First-principles data

Experiment gives Cd5ZnO6 (alloy, Fm-3m) an optical gap of 2.88 eV (film, optical absorption). According to TASK, Bi substituting for Cd (site 2 of 3) in Cd5ZnO6 in C2/m (20% Bi) has a theoretical widest gap near the Fermi level of 2.127 eV and a theoretical gap between filled and empty levels of 0.000 eV.
At the HSE level, a Vac_Si^0 center (site 4 of 10) in SnGe3Si10 in #160 (supercell of 42 atoms) shows a density of states within about 0.4 eV of the Fermi level of 0.113 states/eV per atom.
According to GGA-PBEsol, a Sc_Zr^0 center in AgRuZrSc in #99 (32-atom simulation cell, with respect to the elemental phases) has a defect formation energy of -0.38 eV.
According to HSE, a Pb_i^0 center in ZrPbSc2O6 in #146 (supercell of 30 atoms) has a largest shift of a host atom of 1.854 Å.